{"compound": "monoclinic C6H8N2O2", "space_group": "P2_1/c, no. 14", "method": "r2SCAN+D3(BJ)", "volume [Å³ per atom]": 8.4, "expt.": "volume = 8.64 Å³/atom (173 K, diffraction)"}